Calculated properties

ZrWN₂ [P6̄m2]
functional: GGA-PBEsol
unit-cell edge length a: 3.641 Å
c lattice constant: 4.379 Å

GeSi2 [I-4m2], (100) surface, 7.9 Å film, hydrogen-capped
functional: rev-vdW-DF2
electron affinity: 3.6 eV

orthorhombic SnSe [Pnma], 2D slab, 1 layer
functional: rev-vdW-DF2
E_vac − E_VBM: 4.5 eV
lab value: SnSe (orthorhombic (GeS-type, Pnma)): ionisation energy 4.92 eV ((100) face, XPS secondary cut-off)

MoTe2, neutral Te vacancy (site 2 of 2) in a sheet, 36-atom cell
functional: RPBE
D(E) averaged from about 0.4 eV below to about 0.4 eV above E_F: 0.316 states/eV per atom

GaAlSbBi [R3m]
functional: GGA-PBE
formation enthalpy: 0.0 eV/atom

B₂CTe [R3m], 2D slab, 4 layers
functional: LDA
D(E) averaged from about 0.2 eV below to about 0.2 eV above E_F: 0.224 states/eV per atom

rhombohedral LaAlO₃ [R3̄c], point defect Cd_Al, 1 in 8
functional: GGA-PBEsol
total spin magnetic moment of the cell: 0.999 Bohr magnetons
maximum local spin moment: 0.108 Bohr magnetons

SnGeSi₂O₈ [Cmm2], point defect V_O⁰ (next to 1 Ge, 1 O, 1 Si and 1 Sn), 24-atom cell, from the pure elements
functional: r²SCAN
remark: doubtful: it includes the strain energy of another functional's geometry
formation energy: 4.4 eV

Cu₂MnSn [Cmcm], (001) surface plane, 4.3 Å film
functional: GGA-PBEsol
remark: doubtful
near-E_F spin polarization: 4.67 %

TiAl₄ [R3̄m]
functional: GGA-PBEsol
computed band gap: 0.0 eV

Rb₂PdTe₂ [Immm]
functional: rev-vdW-DF2
computed min. direct gap: 1.263 eV

4H-SnS2 [P63mc], sheet, 2 layers
functional: HSE
computed band gap: 2.3 eV
lab value: bulk SnS2 (4-layer polytype, P63mc): band gap 2.22 eV (optical absorption)

Zr2InC MAX phase [P63/mmc], Ga substituting for In, 1 in 8
functional: r²SCAN
substitution energy E_sub: 0.1 eV

Zr₂Ir [I4/mcm], point defect Ag_Ir, 1 in 8
functional: PET-OMAD-S (machine-learned potential)
substitution energy E_sub: 2.0 eV

TiSi [Cmmm], (010) surface, 6.2 Å film
functional: GGA-PBEsol
mean NN distance: 2.617 Å
slab thickness between the outermost nuclei: 4.114 Å
shortest nearest-neighbor distance: 2.616 Å

In₂SeS [P3m1], 2D slab, 2 layers
functional: HSE06@PBE
computed min. direct gap: 1.889 eV